First-principles data

Calculations on rhombohedral FeLaO₃ (ferromagnetically ordered) with WC yield a DOS near EF (about ±0.2 eV) of 0.528 states/eV per atom, a DOS spin polarization near EF of -44.06 % and a maximum local spin moment of 3.094 μ_B. Experiment gives FeLaO3 (Pnma) an ordered moment of 3.77 μB (powder, for Fe, time-of-flight neutron diffraction).
Calculations on F₆Na₂V [P3̄m1, trigonal] with r2SCAN (remark: doubtful: it includes the strain energy of another functional's geometry) yield a heat of formation of -3.07 eV per atom.